Computed values

InAlP₂ in I-42d, No. 122, -1.5% (001) biaxial strain by PET-OMat-S (machine-learned potential) → average volume per atom 23.0 A^3/atom
PbRu₂O₆ in P-31m, No. 162, in the PbMn₂O₆ lattice by r2SCAN meta-GGA (remark: without LO-TO splitting) → highest optical phonon frequency at Γ 652 cm-1
WC-type NbN in P-6m2, at 7.5 GPa by PET-OMAD-S (machine-learned potential) → average volume per atom 10.4 A^3/atom; vs experiment: NbN (P-6m2) at ambient pressure: volume = 10.44 Å³/atom (diffraction)
GeGaSbSe in P3m1, No. 156 by r²SCAN+D3(BJ) → a-axis lattice constant 3.957 Å, c lattice constant 8.043 Å, volumetric mass density 5.224 g/cm³, average nearest-neighbor distance 2.490 Å
Al₆P₅As in Pmm2, No. 25 by GGA-PBEsol → calculated lowest direct band-gap energy E_dir 1.287 eV
K₃In₂Br₅ in I4/mmm, No. 139 by BLYP (remark: without LO-TO splitting) → highest optical phonon frequency at Γ 133 cm-1
Li₂Pb₂S₃ in C2/m, No. 12 by HSE06 hybrid DFT → formation energy from the elements -0.93 eV per atom
TaNb₃PN₃ in Cm, No. 8 by OFR2 (remark: doubtful: it includes the strain energy of another functional's geometry) → formation energy from the elements -1.11 eV per atom